Calculated properties

At the GW (G0W0@LDA) level, antifluorite dirubidium selenide shows a calculated min. direct gap of 3.551 eV.

At the GW (G0W0@PBEsol) level, antifluorite dipotassium telluride shows a calculated min. direct gap of 3.716 eV.

According to LDA, zinc-blende indium monophosphide (space group F-43m) has a calculated min. direct gap of 0.596 eV. Experimentally, InP (F-43m) has a band gap of 1.34 eV (zincblende, 300 K, direct).

At the GW (G0W0@PBE) level, CsAu3Se2 (space group P-3m1) shows a calculated min. direct gap of 2.841 eV.

According to PBE0@PBE, CdSnF6 (space group R-3) has a calculated min. direct gap of 6.878 eV.

At the rev-vdW-DF2 level, ordered Sc0.5In0.5N (space group P3m1) shows a calculated min. direct gap of 1.343 eV.

According to GW (G0W0@PBE), Cd2SSe (space group P-4m2) (+2% uniaxial strain along [001]) has a calculated min. direct gap of 1.502 eV.

At the HSE06 level, ZnTe (zinc telluride) (space group F-43m) ((001) biaxial strain, ε = -3.6%) shows a calculated min. direct gap of 2.277 eV. When unstrained ZnTe (F-43m) is measured, the band gap is 2.26 eV.

At the LDA+U level, Rb2PbCl6 (rubidium hexachloroplumbate(IV)) (space group Fm-3m) shows a calculated min. direct gap of 1.059 eV.

At the PBE0 level, ordered Ga0.5Al0.5Sb (space group P-4m2) shows a calculated min. direct gap of 1.810 eV.

At the PBE0@PBE level, Cd2ZnS2Se (space group I-4m2) shows a calculated min. direct gap of 2.672 eV.

According to HSE06@PBE, layered LiRhO2 ((0001) biaxial strain, ε = -3%) (remark: doubtful: the step to a band edge, which was taken from another method's bands, may not hold here) has a calculated min. direct gap of 3.240 eV.

At the GGA-PBE level, NaH (sodium hydride) (space group Fm-3m) (at 3 GPa) shows a calculated min. direct gap of 4.846 eV.

At the GGA-PBEsol level, Al3PSb2 (space group P3m1) shows a calculated min. direct gap of 0.270 eV.

At the WC level, NaLi2Sb (space group Fm-3m) shows a calculated min. direct gap of 1.728 eV.

At the GGA-PBEsol level, B2NP (space group I-42d) (+1% biaxial strain in the (110) plane) shows a calculated min. direct gap of 2.191 eV.

At the PBE+D4+U level, zinc-blende ZnS (+1% strain applied along the [110] axis) shows a calculated min. direct gap of 2.583 eV. In the lab, unstrained ZnS (β, F-43m) shows a band gap of 3.6 eV (0 K).

According to r2SCAN+rVV10, zinc-blende boron nitride has a calculated min. direct gap of 9.535 eV. Measurements on BN (hexagonal (h-BN), P63/mmc) find a smallest direct gap of 6.4 eV (film, 300 K, photocurrent spectroscopy).

According to r²SCAN, loellingite iron diarsenide has a calculated min. direct gap of 0.674 eV.

According to HSE06@PBE, dolomite (CaMgC2O6) (-3% biaxial strain in (0001), no Poisson relaxation) has a calculated min. direct gap of 7.717 eV.

At the HSE06@PBE level, LaOCl (lanthanum oxide chloride) (space group P4/nmm) (at 3 GPa) shows a calculated min. direct gap of 5.987 eV.

At the LDA level, B3As2Sb (space group I-4m2) shows a calculated min. direct gap of 0.957 eV.

At the LDA (VWN) level, BeZnS2 (space group P3m1) (uniaxial [0001] strain of +3%, laterally clamped) shows a calculated min. direct gap of 2.722 eV.

At the GGA-PBE level, GaAl2N3 (space group P-3m1) shows a calculated min. direct gap of 4.052 eV. Experiment gives GaAl2N3 (alloy, P63mc) a band gap of 4.87 eV (film, optical transmittance and reflectance).

According to RPBE, InAlP2 (space group P3m1) has a calculated min. direct gap of 1.778 eV. Experimentally, Al0.5In0.5P (alloy, F-43m) has a smallest direct gap of 2.69 eV (film, 5 K).

According to GGA-PBEsol, SrGaSnH (space group P3m1) has a calculated min. direct gap of 0.606 eV.

According to GGA-PBE, BAl2P3 (space group I-4m2) has a calculated min. direct gap of 1.059 eV.

According to HSE06@PBE, rock-salt barium monotelluride has a calculated min. direct gap of 2.575 eV.

At the GW (G0W0@PBE) level, hexagonal diamond elemental silicon shows a calculated min. direct gap of 1.649 eV. Experiment gives Si (phase not stated) a smallest direct gap of 3.4 eV (4 K).

At the rSCAN level, zinc-blende carborundum (uniaxial [110] strain of +2.4%, laterally clamped) shows a calculated min. direct gap of 4.836 eV. When unstrained SiC (cubic, F-43m) is measured, the smallest direct gap is 6.0 eV (300 K).

According to HSE06, rock-salt calcia has a calculated min. direct gap of 5.663 eV. In the lab, CaO (Fm-3m) shows a smallest direct gap of 6.88 eV (NaCl type, single crystal, 2 K, direct gap at X point).

According to PBE0, zinc-blende aluminum monophosphide (space group F-43m) (at 4.5 GPa) has a calculated min. direct gap of 5.336 eV. Experiment gives AlP (cubic, F-43m) at ambient pressure a smallest direct gap of 3.6 eV (4.2 K, at Γ point).